Calculated properties

1. C1 N1 Ta4 [P312]: PET-MAD-S 1.6 (machine-learned potential) volume 13.6 Å³ per atom
2. Al1 As3 Ga1 In1 [P3m1]: HSE03 calculated band gap 0.62 eV
3. Ba2 La1 O6 Ta1 [C2/m], +1% biaxial strain in the (001) plane: HSE06@PBE calculated smallest direct gap 5.547 eV
4. Nb3 W1 [P4/mmm]: PET-OMat-S (machine-learned potential) (remark: without LO-TO splitting) highest zone-center phonon frequency 236 cm⁻¹
5. Al1 Cr1 Fe1 Zn1 [P4mm]: SevenNet-0 (machine-learned potential) bulk modulus 114 GPa
6. Zr3N4 [Fd-3m]: DFT-PBEsol (remark: doubtful) bulk modulus 217 GPa [experimental value: Zr3N4 (cubic (c-Zr3N4), I-43d): bulk modulus 219 GPa]
7. Cd1 Mg2 S4 Zn1 [Pm]: PET-OMAD-S (machine-learned potential) volume 22.2 Å³ per atom
8. Ga1 N3 Sc1 Y1 [P3m1]: r²SCAN+D3(BJ) hole mass (harmonic mean over directions) 0.675 m_e, shear modulus (Hill average) 87.79 GPa, Young's modulus (Hill average) 230.0 GPa, elastic constant C11 360.3 GPa, elastic constant C12 145.5 GPa
9. Hg1 S6 Zn5 [Pm]: PBEsol+D3(BJ) (remark: doubtful: it includes the strain energy of another functional's geometry) formation energy -0.75 eV per atom
10. In3 Lu1 [Pm-3m]: DFT-r2SCAN bulk modulus 62 GPa
11. K1 P1 Zn1 [P63/mmc], +2% biaxial strain in the (0001) plane, other dimensions held: DFT-PBE (remark: without LO-TO splitting) highest zone-center phonon frequency 278 cm⁻¹
12. Ge1 Mo1 Si1 [I4mm], +3% biaxial strain in the (001) plane: RPBE calculated band gap 0.00 eV
13. La1 O8 Sc1 Ta2 [Cm], +1.5% biaxial strain in the (001) plane, other dimensions held: DFT-PBEsol mean distance to the nearest neighbour 1.987 Å, shortest distance from Ta to its first shell of neighbours 1.833 Å, longest distance from Ta to its first shell of neighbours 2.153 Å
14. Bi1 Br1 Mg2 [R-3m]: DFT-PBE formation energy -0.54 eV per atom
15. C2 N2 Nb3 Ta1 [C2/m], +1.5% biaxial strain in the (100) plane: DFT-PBE calculated band gap 0.00 eV
16. elemental manganese (Mn) [I-43m]: PET-OMat-S (machine-learned potential) volume 11.2 Å³ per atom [experimental value: volume 12.21 Å³/atom (298 K, diffraction)]
17. Mo1 W1 [Cmme], +1.5% biaxial strain in the (001) plane, other dimensions held: DFT-PBE density of states within about 0.2 eV of the Fermi level 0.552 states/eV per atom, mean Fermi velocity 7.269 10⁵ m/s, energy relative to the unstrained cell 14.39 meV/atom, mean in-plane stress, positive in tension 9.083 GPa
18. Ba2 O6 Sn1 Ti1 [P4/mmm], -2.4% biaxial strain in the (100) plane, other dimensions held: DFT-PBEsol energy relative to the unstrained cell 21.72 meV/atom, mean in-plane stress, positive in tension -11.19 GPa
19. zinc tin trioxide (ZnSnO3) [C2/m], -1% uniaxial strain along [010]: PET-OMat-S (machine-learned potential) energy relative to the unstrained cell 0.881 meV/atom, uniaxial stress, positive in tension -2.200 GPa
20. sinoite (disilicon dinitride oxide): DFT-PBE volume 12.3 Å³ per atom [experimental value: volume 11.70 Å³/atom (diffraction)]
21. Ag1 C2 K1 Mo2 [P-6m2], -0.75% uniaxial strain along [0001]: DFT-PBE mean transverse strain 0.149 %
22. AgScF4 [R-3m], on the lattice of NaScF4: DFT (LDA) calculated smallest direct gap 2.357 eV
23. InBiSe [P3m1], +1.6% biaxial strain in the (0001) plane: PBE+D3(BJ) volume 27.9 Å³ per atom
24. CdHg4S5 [I-4m2]: rev-vdW-DF2 volume 26.7 Å³ per atom